Computed values

NaBF4 in F-43m by PBE → mean atomic volume 24.4 Å³ per atom; vs experimental value: NaBF4 (Cmcm): volume 12.11 Å³/atom (diffraction)
Os4LaSb12 in Im-3 by r2SCAN → mean atomic volume 24.2 Å³ per atom
BaNi2As2O8 in R-3 by r2SCAN → mean atomic volume 12.9 Å³ per atom; vs experimental value: volume 12.82 Å³/atom (diffraction)
double perovskite ReFeMn2O6 by r2SCAN+U → mean atomic volume 10.8 Å³ per atom
OsBi2LiO6 in P2_1/c by r2SCAN → mean atomic volume 12.4 Å³ per atom
Fe2RbF7 in Cm by r2SCAN+U → mean atomic volume 12.6 Å³ per atom
Li2FeN2 in Ibam, no spin by r2SCAN → mean atomic volume 9.6 Å³ per atom
Ca3Al2O6 in R-3c by r2SCANh → mean atomic volume 11.0 Å³ per atom; vs experimental value: Ca3Al2O6 (Pm-3m): volume 13.43 Å³/atom (diffraction)
IrS2 in C2/m by r2SCAN → mean atomic volume 17.0 Å³ per atom; vs experimental value: IrS2 (Pnma): volume 16.54 Å³/atom (diffraction)
Pd2RbF5 in Imma by r2SCAN → mean atomic volume 16.2 Å³ per atom
LiAsF6 in R-3 by r2SCAN+rVV10 → mean atomic volume 11.0 Å³ per atom
TaMnO4 in I4_1md by r2SCAN → mean atomic volume 11.1 Å³ per atom
Ti2MoIn in Fm-3m by r2SCAN → mean atomic volume 17.1 Å³ per atom
Fe2RbO4 in C2/m by r2SCAN+U → mean atomic volume 14.6 Å³ per atom
Cr2Na2SiO6 in C2 by PBE → mean atomic volume 10.8 Å³ per atom
CrMoBH in P4/mbm, no spin by r2SCAN → mean atomic volume 8.6 Å³ per atom
Rb4N8S2 in Pmm2 by r2SCAN+rVV10 → mean atomic volume 22.7 Å³ per atom
BiCaNa in F-43m by r2SCAN → mean atomic volume 35.0 Å³ per atom
Mo2CsCl7 in P2_1/m by r2SCAN → mean atomic volume 27.7 Å³ per atom
Cr2AlSeCl7 in Cm by r2SCAN+rVV10 → mean atomic volume 22.1 Å³ per atom
CuFe2NaAs2 in P4/nmm by r2SCAN → mean atomic volume 16.1 Å³ per atom
ZrU4C3 in R-3m by PBE → mean atomic volume 15.3 Å³ per atom
SnRb in C2/c by r2SCAN → mean atomic volume 44.2 Å³ per atom; vs experimental value: SnRb (I41/acd): volume 41.50 Å³/atom (295 K, diffraction)
NaTiH4 in P4/mmm by r2SCAN → mean atomic volume 8.9 Å³ per atom
Mg3SiSe4Cl2 in Pnma by r2SCAN → mean atomic volume 23.1 Å³ per atom
ZnNa6Se4 in P6_3mc by r2SCAN+rVV10 → mean atomic volume 23.9 Å³ per atom
AlTlLiF5 in Pc by r2SCAN → mean atomic volume 13.3 Å³ per atom
Ta2NiC2 in I4/mmm by r2SCAN → mean atomic volume 11.3 Å³ per atom
V5K3Se10 in P1 by PBE → mean atomic volume 25.3 Å³ per atom
CdAgKTe2 in I-4m2 by PBEsol → mean atomic volume 29.9 Å³ per atom
CaLi2 in Fm-3m by r2SCAN → mean atomic volume 37.0 Å³ per atom; vs experimental value: CaLi2 (Fd-3m): volume 28.94 Å³/atom (diffraction)
SnTl4Te3 in R-3m by r2SCAN+rVV10 → mean atomic volume 34.3 Å³ per atom; vs experimental value: SnTl4Te3 (I4/mcm): volume 31.84 Å³/atom (diffraction)